DFT results

AM05 predicts that hexagonal-diamond Ge (P63/mmc) (at 4.5 GPa) has a volume per atom of 21.8 A^3/atom. Measurements on Ge (Fd-3m) at ambient pressure find a volume of 22.64 Å³/atom (298 K, diffraction).
PET-OMAD-S (machine-learned potential) predicts that InAl$_{2}$As$_{2}$Sb (Imm2) has a volume per atom of 26.4 A^3/atom.
GGA-PBEsol gives sulvanite-type Cu$_{3}$TaSe$_{4}$ (uniaxial [111] strain of +1.6%) a volume per atom of 22.0 A^3/atom.
MACE-MPA-0 (machine-learned potential) predicts that AlGaP$_{2}$ (P3m1) (external pressure of 6 GPa) has a volume per atom of 19.7 A^3/atom.
CHGNet 0.3.0 (machine-learned potential) predicts that Ti$_{2}$RuFeO$_{6}$ (R3) has a volume per atom of 10.8 A^3/atom.
MACE-MPA-0 (machine-learned potential) predicts that NbMoTiVO8 (Cm) has a volume per atom of 13.5 A^3/atom.
PET-OMAD-S (machine-learned potential) predicts that W$_{5}$MoN$_{6}$ (Imm2) has a volume per atom of 10.1 A^3/atom.
GGA-PBE predicts that MgCdC$_{12}$ (P6/mmm) (remark: doubtful: it relaxed to a cell whose proportions differ from the given one's by over 8%) has a volume per atom of 13.3 A^3/atom.
r²SCAN predicts that Pb$_{3}$ZrTi$_{2}$O$_{9}$ (Cmmm) (external pressure of 5 GPa) has a volume per atom of 12.6 A^3/atom.
GGA-PBE predicts that alpha-LiAlO$_{2}$ (R$\bar{3}$m) (under biaxial strain of +2.4% in the (0001) plane) has a volume per atom of 8.6 A^3/atom. Experimentally, unstrained LiAlO2 (P41212) has a volume of 10.43 Å³/atom (345 K, diffraction).
GGA-PBEsol predicts that B2 ZrRh has a volume per atom of 17.2 A^3/atom. In experiments on it, the volume is 17.24 Å³/atom (diffraction).
PET-MAD-S 1.6 (machine-learned potential) gives NiZnSb (F$\bar{4}$3m) (uniaxial [111] strain of +0.5%) a volume per atom of 17.0 A^3/atom.
MACE-MPA-0 (machine-learned potential) gives TlGaSeTe (C2) a volume per atom of 32.1 A^3/atom.
GGA-PBEsol predicts that TiTaCo3Al3 (Pmm2) (at 1.5 GPa) has a volume per atom of 13.1 A^3/atom.
PBE+D3(BJ) gives WReSe$_{4}$ (P$\bar{6}$m2) a volume per atom of 19.6 A^3/atom.
GGA-PBEsol predicts that HgZnSSe (P3m1) has a volume per atom of 23.9 A^3/atom.
GGA-PBE gives PbCdSeTe (R3m) (under biaxial strain of -2.4% in the (10$\bar{1}$0) plane) a volume per atom of 28.7 A^3/atom.
GGA-PBEsol gives BaAl$_{4}$ (I4/mmm) a volume per atom of 22.9 A^3/atom.
GGA-PBEsol predicts that Ge$_{2}$Si$_{3}$ (Cm) (under biaxial strain of -3% in the (010) plane) has a volume per atom of 20.3 A^3/atom.
MACE-MPA-0 (machine-learned potential) predicts that ZrTi$_{3}$O$_{8}$ (Cmmm) has a volume per atom of 11.3 A^3/atom.
PET-OMat-S (machine-learned potential) gives Ga$_{5}$As$_{3}$Sb$_{2}$ (R3m) (under biaxial strain of +2.4% in the (11$\bar{2}$0) plane) a volume per atom of 27.2 A^3/atom.
DFT-LDA gives gamma-TiCu (P4/nmm) (+1.5% biaxial strain in the (110) plane) a volume per atom of 13.6 A^3/atom. When unstrained TiCu (P4/nmm) is measured, the volume is 14.22 Å³/atom (diffraction).
PET-OMat-S (machine-learned potential) gives wurtzite ZnO a volume per atom of 12.4 A^3/atom. When ZnO (P63mc) is measured, the volume is 11.90 Å³/atom (293 K, diffraction).
r2SCAN+D3(BJ) gives NbW2MoS8 (Pmm2) a volume per atom of 18.2 A^3/atom.